crystal & space group & case & theory & remark & mean atomic volume [Å³/atom] & observed \\
\hline
CsCoO₂ (cesium cobalt oxide) & P4/nmm & - & MACE-MPA-0+D3(BJ) (machine-learned potential) & not the ground state & 17.4 & - \\
InGaBAlP4 & Pm & - & vdW-DF2 & - & 21.3 & - \\
CsClI6 & R-3m & - & DFT (LDA) & - & 41.5 & - \\
1T-hafnium(IV) selenide & P-3m1 & at 1 GPa & r2SCAN+D3(BJ) & - & 24.3 & - \\
metallic rhodium & P6₃/mmc & under biaxial strain of -2% in the (0001) plane & r2SCAN+SOC & - & 13.4 & unstrained Rh (Fm-3m): volume = 13.75 Å³/atom (diffraction) \\
Au5Cu & P4/mmm & - & r2SCAN+D4+SOC & - & 16.2 & - \\
Ba3CaAu & Pm-3m & - & rSCAN & - & 54.9 & - \\
Sr-Pt-Sn compound SrPtSn & P4/nmm & - & HISS & - & 27.1 & SrPtSn (Pnma): volume = 23.97 Å³/atom (diffraction) \\
KMgBiBr₆ (potassium magnesium bismuth bromide) & P312 & - & PET-OMat-S (machine-learned potential) & - & 37.2 & - \\
BaSrBi₂S₅ (barium strontium bismuth sulfide) & Cm & - & DFT-PBEsol & - & 28.6 & - \\
HgCd₄Se₄Te & Imm2 & - & PET-OMAD-S (machine-learned potential) & - & 29.4 & - \\
Ba₂Sr₂Mg₄Si₃Ge & I4mm & - & DFT-r2SCAN & - & 27.3 & - \\
LaLiSTe & R-3m & under biaxial strain of +1.5% in the (10-10) plane & DFT-r2SCAN & - & 28.4 & - \\
lead zirconium oxide & R-3c & - & TM & - & 14.2 & PbZrO3 (Pbam): volume = 14.25 Å³/atom (300 K, diffraction) \\
Cs₂PdF₃Cl & Amm2 & - & AM05 & - & 26.1 & - \\
Cd₄Hg₃S₆Se & R3m & at 1 GPa & DFT-PBEsol & - & 25.0 & - \\